| Compound | Space group | Case | Functional | Remark | Result | observed |
|---|---|---|---|---|---|---|
| intermetallic Ca3CuAg2 | #123 | - | HSE06 | - | formation energy from the elements -0.18 eV/atom | - |
| Ba4Sn2SeS7 | P1 | - | HSE06 | - | effective mass of electrons 0.46 mₑ | - |
| KS2SeSn | #1 | - | r2SCAN+D3(BJ) | - | computed VBM–CBM gap 1.46 eV | - |
| Mn2CuMoO6 | R3 | - | HSE06 | doubtful | net magnetic moment μ 0.70 μ_B/atom | - |
| cesium silver cadmium oxide (CsAgCdO2) | #12 | - | r2SCAN+D3(BJ)-ATM | - | effective mass of electrons 0.32 mₑ | - |
| intermetallic TiMoNi | #107 | - | AM05 | - | ρλ figure of merit for basal-plane transport 9.451 10⁻¹⁶ Ω m²; (ρλ)_c 16.04 10⁻¹⁶ Ω m² | - |
| AsB4P2Sb | #160 | - | N12-SX | - | computed VBM–CBM gap 0.89 eV | - |
| intermetallic Y2Pt3CuAl2 | #156 | - | PET-OMat-S (machine-learned potential) | - | volume per atom 18.7 Å3/atom | - |
| Al5P3Sb2 | #119 | - | GGA-PBEsol | - | formation energy from the elements -0.32 eV/atom | - |
| Ge3Si3Sn2 | #6 | ε = +2% along [001], all other strain components zero | GFN1-xTB (tight binding) | - | strain-induced change in total energy 3.563 meV per atom; uniaxial stress σ (positive in tension) 2.238 GPa | - |
| Ga2In2N3Sb | #160 | at a pressure of 16 GPa | HSE12 | doubtful | density of states N(E) averaged over approximately E_F ± 0.2 eV 0.069 states/eV per atom | - |
| K2TeS3 | Cc | on the lattice of Ag2TeS3 | mBEEF | - | computed VBM–CBM gap 1.26 eV | - |
| intermetallic Zr2Ag | #71 | - | GGA-PBEsol | - | formation energy from the elements -0.12 eV/atom | - |
| ZnTe | P6422 | -1.2% biaxial strain in the (11-20) plane | WC | - | computed E_g (direct) 0.271 eV | unstrained ZnTe (F-43m): band gap = 2.39 eV (2 K) |
| intermetallic Ag4Li2InGa | #65 | constrained to the Ag4Zn2InGa lattice | r2SCAN+SOC | - | density of states N(E) averaged over approximately E_F ± 0.2 eV 0.305 states/eV per atom | - |
| Br4Cl2NaTeTl | #5 | - | HSE06 | - | volume per atom 36.4 Å3/atom | - |